Simulation summary

revTPSS gives the neutral point defect Al_Pt in cubic Al2PtLi (Fm-3m) (32-atom cell) a DOS near E_F (about ±0.4 eV) of 0.195 states/eV per atom.

LAK predicts that tetragonal ordered PbTe0.5S0.5 (P4/mmm) has a V/N of 33.3 Å3/atom.

rev-vdW-DF2 predicts that MoPt3SSe4Te3 (Pm) has a DOS near E_F (about ±0.4 eV) of 0.615 states/eV per atom.

DFT (PBEsol) gives orthorhombic Sn2ZrSr3O9 (Cmmm) an electron effective mass of 0.31 m_e.

DFT (PBEsol) predicts that Pb substituting for Li (3-fold site) in Li2CdZnF6 (R3) (1 in 8) has a substitution energy E_sub of 4.55 eV.

rev-vdW-DF2 predicts that 3R-molybdenum ditelluride has a calculated min. direct gap of 1.072 eV. Experimentally, MoTe2 (P63/mmc) has a smallest direct gap of 1.06 eV (roughly, as the A exciton's energy, at an unstated temperature, by spectroscopic ellipsometry, on exfoliated multilayer flakes).

DFT (PBEsol) gives monoclinic ordered Si0.5Ge0.5 (001) (C2/c) (13.9 Å film, hydrogen-capped) an E_surf with the bulk solid and H2 molecules as reference states of 0.536 J m-2.

PBE+rVV10L gives tetragonal Zn2CdS3 (100) (I-4m2) (5.9 Å film) (remark: doubtful: it includes the strain energy of another functional's geometry) a specific surface energy of 0.55 J m-2.

DFT (PBEsol) predicts that a (11-20)-oriented film of ordered Cd0.5Zn0.5S (about 8 Å thick (on the ordered crystal's own axes), with Se for the outermost S) has an ionization potential (IP) of 6.03 eV.

DFT (PBEsol) predicts that orthorhombic ordered Hf0.5Zr0.5Si (010) (Pmc21) (10.5 Å film) has a DOS near E_F (about ±0.2 eV) of 0.649 states/eV per atom.

DFT (PBE) predicts that a (100)-oriented surface of tetragonal BaHCl (barium hydride chloride) (P4/nmm) (4.3 Å film) has an ionization potential (IP) of 5.35 eV.

PBE+D3 predicts that the point defect Zn_Al (site 2 of 2) in trigonal GaAl5N6 (P31m) (20% Zn) (remark: doubtful) has a total spin magnetic moment of the cell of 0.154 Bohr magnetons and a largest single-site spin moment (m_max) of 0.043 Bohr magnetons.

non-SCC DFTB+LJ (tight binding) gives a (0001)-oriented surface of hexagonal diamond (carbon) (14.6 Å film, hydrogen-capped) a calculated band gap of 7.78 eV. In experiments on bulk C (diamond, Fd-3m), the band gap is 5.48 eV (298 K).

PBE0@PBE gives tetragonal ordered Mg0.5Cd0.5Se (110) (I-42d) (12.7 Å film) an electron affinity χ of 3.54 eV.

HSE06+D3(BJ) gives a sheet of BiSb5Se9 (remark: doubtful: it includes the strain energy of another functional's geometry) an enthalpy of mixing from the two-dimensional end members Bi2Se3 and Sb2Se3 of the same structure type of -0.914 meV/atom.

DFT (PBE) predicts that Na substituting for Zr in HfZr (P-6m2) (1 in 18) has a DOS near E_F (about ±0.4 eV) of 0.999 states/eV per atom.